DFT results

HfFeP in Pnma
functional: optB86b-vdW
DOS within ~0.4 eV of EF: 0.680 states/eV per atom

Lu2Ni2In in P4/mbm, indium-site mercury, 1 out of 6
functional: PBEsol
DOS within ~0.4 eV of EF: 0.672 states/eV per atom

(11-20)-oriented α-Ga2O3 surface in R-3c, 10.0 Å thin film
functional: PBEsol
electron affinity χ: 5.61 eV
observed: Ga2O3 (C2/m): electron affinity 4 eV (approximate)

InGa6Sb7 in P1, gallium-site boron (site 1 of 3), 1 out of 12
functional: PBEsol
ΔE_sub: 1.59 eV

Rb2OsF2Cl4 in C2/m
functional: r2SCAN+D3(BJ)
calculated largest gap near EF: 0.949 eV
calculated energy separation between the highest filled and lowest empty states: 0.897 eV

Ti2AgCuAl2 in Amm2
functional: HISS
DOS within ~0.4 eV of EF: 0.334 states/eV per atom
spin polarization around the Fermi energy: 4.06 %
largest on-site spin moment: 1.406 Bohr magnetons

Ga2SSe2 in Cm
functional: GLLB-SC
calculated energy band gap: 1.57 eV

In6AlAs5Sb2 in P1, neutral In interstitial, 28-atom cell, from the pure elements
functional: PET-OMat-S (machine-learned potential)
E_f: 1.81 eV

CsYIn2Br6 in R3, bromine-site iodine (site 1 of 2), 1 out of 18
functional: WC
remark: doubtful: it includes the strain energy of another functional's geometry
ΔE_sub: 0.46 eV

Cu7GaAl4 in P-1, neutral gallium on the aluminum site (next to 4 Al and 8 Cu), supercell size: 24 atoms
functional: r2SCAN
average outward movement of the atoms coordinating the defect site: 0.005 Å
largest atomic shift in the host crystal: 0.021 Å

ordered InP0.25As0.75 in R-3m, neutral vacancy on the arsenic sublattice (site 2 of 2), pure-element reservoirs, 32-atom supercell
functional: r2SCAN
E_f: 0.16 eV

ordered Ta0.25Nb0.75Mo in P2/m
functional: r2SCAN+SOC
volume per atom: 16.7 Å³ per atom

Cu2MoSe4 in I-42m, sheet, 3 layers
functional: r2SCAN+rVV10
ionisation energy: 5.47 eV

(100)-oriented BeGeN2 surface in Pna2_1, 12.9 Å thin film
functional: r2SCAN+rVV10
remark: doubtful: the cell isn't fully relaxed
ionisation energy: 5.73 eV

Ta6PdPt in Pm-3
functional: HSE06
formation energy: -0.36 eV per atom

ScNi4Au in F-43m, neutral vacancy on the scandium sublattice, supercell size: 24 atoms
functional: BEEF-vdW
DOS within ~0.4 eV of EF: 1.239 states/eV per atom

BaAl2Te4 in P4/nbm, (100) surface, 16.9 Å film
functional: BEEF-vdW
ionisation energy: 5.74 eV

(10-11)-oriented BaMg2P2O8 surface in P-3, 4.0 Å thin film
functional: HISS
ionisation energy: 8.21 eV

Cu3Nb2O8 in P-1, niobium-site tungsten, 1 out of 4
functional: HSE06
remark: not the ground state; doubtful
calculated largest gap near EF: 2.134 eV
observed: Cu3Nb2O8 (P-1): band gap 2.5 eV (film, 145 nm, 295 K, UV-vis absorption edge)

Ge2As2Te5 in P-3m1, germanium-site vanadium, 1 out of 8
functional: r2SCAN+rVV10
net spin magnetisation per cell: 3 Bohr magnetons
largest on-site spin moment: 2.677 Bohr magnetons

MnNi6Ga in P-6m2
functional: PBEsol
bulk modulus: 202 GPa

RuIrCu2Al8 in P422, Co substituting for Cu (next to 8 Al and 2 Ru), 1 in 8
functional: r2SCAN+rVV10
DOS within ~0.4 eV of EF: 0.410 states/eV per atom

Y4Ir7Ge6 in Im-3m
functional: PBEsol
formation energy: -0.90 eV per atom

ZrMoZn4 in F-43m, neutral zirconium on the zinc site, pure-element reservoirs, 24-atom supercell
functional: r2SCAN+SOC
E_f: 1.43 eV

(001)-oriented Nb2Co7 surface in C2/m, 5.8 Å thin film
functional: r2SCAN
remark: doubtful
surface energy per unit area: 2.65 J/m^2

Rb2KCoH6 in Fm-3m
functional: HISS
calculated energy band gap: 5.39 eV

MgYAl4 in P-3m1, Sn substituting for Mg, 1 in 6
functional: TM
DOS within ~0.4 eV of EF: 0.455 states/eV per atom

VSn2S2Se4 in Cm, nanosheet, thickness 1 layer
functional: rVV10
net magnetization: 0.07 μB per atom

MgGe2O3 in C2/m
functional: HSE06
threshold energy for strong absorption (10 per micrometer): 3.503 eV
reflectivity R(λ = 589 nm): 14.63 %
refractive index at a wavelength of 589 nm: 2.239
imaginary refractive index (589 nm): 0.000
refractive index at a wavelength of 193 nm: 1.883
imaginary refractive index (193 nm): 1.288

(010)-oriented LaRh2Zn5 surface in Immm, 11.2 Å thin film
functional: PBEsol
remark: doubtful
DOS within ~0.2 eV of EF: 0.440 states/eV per atom

La3Cu in P4/mmm, lanthanum-site strontium (12-fold site), 1 out of 24
functional: r2SCAN
DOS within ~0.4 eV of EF: 1.284 states/eV per atom

BaPbSrCaTe4 in P2/m
functional: rev-vdW-DF2
remark: doubtful: it includes the strain energy of another functional's geometry
formation energy: -1.39 eV per atom